Computed values

At the GGA-PBE level, LiBaB3S6 [Cc] (biaxially strained by +2% in the (001) plane) shows a volume of 23.6 Å³/atom. As measured, unstrained LiBaB3S6 (Cc) has a volume of 22.00 Å³/atom (diffraction).
At the GGA-PBE level, VFeNiGe [F-43m] (remark: doubtful) shows a volume of 12.2 Å³/atom.
According to MACE-MPA-0 (machine-learned potential), Cu2ScAlO4 [P-6m2] (biaxially strained by +1.5% in the (11-20) plane) has a volume of 11.9 Å³/atom.
At the MACE-MPA-0+D3(BJ) (machine-learned potential) level, K2SeBr6 [Fm-3m] (-1% uniaxial strain along [110]) shows a volume of 32.1 Å³/atom. As measured, unstrained K2SeBr6 (Fm-3m) has a volume of 30.91 Å³/atom (diffraction).